{"compound": "BaV₂F₆", "space_group": "P3̄1m", "method": "HSE06", "remark": "not the ground state", "volume [Å³/atom]": 16.4}
{"compound": "Ta₂V₃Nb", "space_group": "R3̄m", "method": "GGA-PBEsol", "resistivity at 300 K [μΩ cm]": 55.9}
{"compound": "MgZn₄O₅", "space_group": "I4̄", "method": "r²SCAN+D3(BJ)-ATM", "lowest optical phonon at the zone centre (negative if imaginary) [cm⁻¹]": 135.0, "mean electronic relative permittivity": 3.942, "long-wavelength refractive index (mean over directions)": 1.986}
{"compound": "Ca4N2ClI", "space_group": "P-6m2", "system": "-3% uniaxial strain along [11-20]", "method": "r²SCAN", "energy relative to the unstrained cell [meV/atom]": 7.187, "uniaxial stress, positive in tension [GPa]": -3.765}
{"compound": "TaCr", "space_group": "Pm-3m", "method": "PET-OMAD-S (machine-learned potential)", "bulk modulus [GPa]": 209}
{"compound": "Pd₄AgAu₃", "space_group": "R3̄m", "method": "GGA-PBEsol", "bulk modulus [GPa]": 182}
{"compound": "LuTi₂Ga₄", "space_group": "I4/mmm", "system": "+1.2% axial strain in the [001] direction", "method": "r²SCAN", "lowest optical phonon at the zone centre (negative if imaginary) [cm⁻¹]": 74.75}
{"compound": "ZnHOF", "space_group": "R3m", "system": "input structure in space group R3m", "method": "G0W0+BSE", "binding energy of the lowest direct exciton [eV]": 0.721, "energy of the lowest bright exciton [eV]": 5.470, "refractive index at 589 nm with excitons": 1.606}
{"compound": "PtPbBiO₆", "space_group": "P312", "method": "SevenNet-0 (machine-learned potential)", "lowest optical phonon at the zone centre (negative if imaginary) [cm⁻¹]": 59.02}
{"compound": "BaAsF", "space_group": "Cmcm", "system": "biaxially strained by -1% in the (001) plane", "method": "rev-vdW-DF2", "energy relative to the unstrained cell [meV/atom]": 1.554, "mean in-plane stress, positive in tension [GPa]": -1.039}
{"compound": "CdPb4SSe4", "space_group": "I-4m2", "method": "HISS", "calculated smallest direct gap [eV]": 1.242}
{"compound": "CaAgRhH₆", "space_group": "F4̄3m", "system": "+1.5% axial strain in the [001] direction", "method": "r²SCAN", "remark": "without LO-TO splitting", "highest zone-center phonon [cm-1]": 1956}
{"compound": "Ag₃Sb", "space_group": "Pmmn", "system": "biaxially strained by +1.5% in the (010) plane", "method": "r²SCAN", "lattice constant a [Å]": 4.958, "lattice constant b [Å]": 5.896, "lattice constant c [Å]": 5.403, "density [g/cm³]": 9.366, "mean distance to the nearest neighbour [Å]": 2.936, "shortest distance from Ag to its first shell of neighbours [Å]": 2.925, "measured": "Ag3Sb (Pmmn): a = 4.85, b = 5.99, c = 5.24 Å (diffraction, on the paper's own axes); unstrained Ag3Sb (dyscrasite): density = 9.74 g/cm³"}
{"compound": "CaPbScIn", "space_group": "F4̄3m", "method": "r²SCAN", "lowest optical phonon at the zone centre (negative if imaginary) [cm⁻¹]": 96.15}
{"compound": "Ir₂InGa", "space_group": "P4/mmm", "method": "GGA-PBEsol", "calculated band gap [eV]": 0.00}
{"compound": "Ti₂Pt₂GeC", "space_group": "R3m", "method": "rev-vdW-DF2", "hole mass (harmonic mean over directions) [m_e]": 0.511}
{"compound": "Co₂SiGe₂", "space_group": "P3̄m1", "system": "lattice fixed to that of Co₂GaGe₂", "method": "SevenNet-l3i5 (machine-learned potential)", "lowest optical phonon at the zone centre (negative if imaginary) [cm⁻¹]": 52.13}
{"compound": "FrLi3S2", "space_group": "P-3m1", "system": "-2% biaxial strain in the (10-10) plane", "method": "r²SCAN+D4+SOC", "energy relative to the unstrained cell [meV/atom]": 1.019, "mean in-plane stress, positive in tension [GPa]": -0.259}
{"compound": "TaMo₂N₃", "space_group": "R32", "method": "GGA-PBEsol", "resistivity times mean free path, ρλ (in the basal plane) [10⁻¹⁶ Ω m²]": 7.983, "resistivity times mean free path, ρλ (along c) [10⁻¹⁶ Ω m²]": 6.303, "Poisson's ratio (Hill average)": 0.270, "longitudinal speed of sound in a polycrystal [km/s]": 7.515, "transverse speed of sound in a polycrystal [km/s]": 4.218, "elastic Debye temperature [K]": 645.4}
{"compound": "SbSeCl", "space_group": "P21/m", "system": "on the lattice of AsSeCl", "method": "HSE06+D3(BJ)", "calculated band gap [eV]": 1.38}
{"compound": "HgPbTeSe", "space_group": "Pmm2", "method": "SCAN", "remark": "doubtful: it includes the strain energy of another functional's geometry", "energy of mixing from HgPbSe2 and HgPbTe2 in the P-4m2 structure [meV/atom]": 0.844}
{"compound": "Sr₂As₂O₂Te₃", "space_group": "C2/m", "method": "GGA-PBEsol", "bulk modulus [GPa]": 36}
{"compound": "Zr₄TiAg", "space_group": "P4/mmm", "method": "r²SCAN", "resistivity times mean free path, ρλ (along c) [10⁻¹⁶ Ω m²]": 34.05}
{"compound": "SrAg₂PtGe", "space_group": "I4mm", "method": "SG4", "volume [Å³/atom]": 20.6}